Calculated properties

Crystal; Space group; Case; measured; Functional; Remark; Highest zone-center phonon frequency [cm⁻¹]
TaNbWC3; I4mm; -; -; PET-OMat-S (machine-learned potential); without LO-TO splitting; 642
cinnabar-type mercury(II) selenide; -; at the lattice parameters of HgS; unstrained HgSe (F-43m): highest zone-centre phonon 133 cm⁻¹ (90 K, Raman scattering); rev-vdW-DF2; without LO-TO splitting; 203
ordered Ge0.75Si0.25; R3m; +2.4% biaxial strain in (11-20), no Poisson relaxation; -; SevenNet-0 (machine-learned potential); without LO-TO splitting; 311
ordered In0.25Ga0.75Se0.5S0.5; P3m1; +3% axial strain in the [1-100] direction; -; PBE+D3(BJ); without LO-TO splitting; 313
molybdenum oxide (Mo6O); P-31m; -; -; CHGNet 0.3.0 (machine-learned potential); without LO-TO splitting; 441
KYS2; R-3m; -; -; PBE; without LO-TO splitting; 264
NiAs-type NiTe; P63/mmc; -2% uniaxial strain along [0001]; -; PBEsol; without LO-TO splitting; 238
2H-copper indium oxide; P6_3/mmc; -1.6% (11-20) biaxial strain; unstrained CuInO2 (3-layer polytype, R-3m): highest zone-centre phonon 678 cm⁻¹ (powder, Raman); PBE; without LO-TO splitting; 709